crystal, symmetry, system, functional, E_form [eV/atom], experimental value
calcium nitride fluoride, Fd-3m, -, r2SCAN, -2.26, -
Hg6PF9Te4, R3, -, r2SCAN, -1.49, -
antimony selenobromide, Pnma, -, r²SCAN+rVV10, -0.49, -
TlRbO2, R-3m, -, r2SCAN, -1.12, -
SnRhScLi, F-43m, -, PBE, -0.74, -
RbTlO, C2/m, -, r²SCAN+rVV10, -1.11, -
ordered In1.5Al0.5Se3, Pm, -, r²SCAN+rVV10, -0.75, -
scandium bromide, P6_3/mcm, -, r²SCAN+rVV10, -1.89, "ScBr3 (R-3): formation enthalpy -743.1 kJ/mol, or -1.925 eV/atom (298 K)"
Pt3Al5Si, C2/c, -, r2SCAN, -0.91, -
Pb2K2As4S9, P1, -, r²SCAN+rVV10, -0.54, -
GeSi2N4, Fd-3m, -, r2SCAN, -0.81, -
Ag2BaRa4Rb, P4/mmm, -, r²SCAN+rVV10, -0.03, -
RhThSb, P6_3mc, -, r2SCAN, -1.02, -
Pd2TiMg, Fm-3m, -, r2SCAN, -0.61, -
InCdPdCe, F-43m, -, PBE, -0.45, -
barium cyanamide, C2/m, -, r²SCAN+rVV10, -0.95, BaCN2 (phase not stated): formation enthalpy -266.9 kJ/mol
scheelite-type silver perrhenate, -, -, r²SCAN+rVV10, -1.43, formation enthalpy -176 kcal/mol (298 K)
Ru2NdSi2, I4/mmm, -, r2SCAN, -0.94, -
lanthanum tantalum oxynitride, Pm, -, r2SCAN, -2.20, -
LiTi2Al5, P4/mmm, -, PBE, -0.35, -
Sn4Sb5Te3, P-3m1, -, r²SCAN+rVV10, -0.10, -
CuAu-ordered CuInS2, P-4m2, -, r2SCAN, -0.64, "CuInS2 (I-42d): formation enthalpy -222 kJ/mol (give or take 0.034, from 902 to 1,110 K, by Knudsen-cell mass spectrometry)"
GaAg3Br2Cl4, P31m, -, r²SCAN+D4, -0.80, -
carbon dioxide-I, -, -, r2SCAN, -1.36, -
GaBiO3, Cm, -, r2SCAN, -1.67, -
Sr2SeO6Te, P2_1/m, -, r2SCAN, -2.06, -
TiPd3Zn2H, P4/mmm, -, r2SCAN, -0.53, -
NaZnVO4, Pc, -, r2SCAN, -2.24, -
TiRh, P4/mmm, -, PBE, -0.74, "TiRh (phase not stated): formation enthalpy -143 kJ/mol (calorimetry at 1400 K, high-temperature mixing calorimetry)"
Rh2MoO6, P42/mnm, no spin, r²SCAN+U, -1.41, -
ZnAu2Zr, P4/mmm, -, r2SCAN, -0.44, -
indium(I) bromide, Cmcm, -, vdW-DF-cx, -0.66, formation enthalpy -175.3 kJ/mol (298.15 K)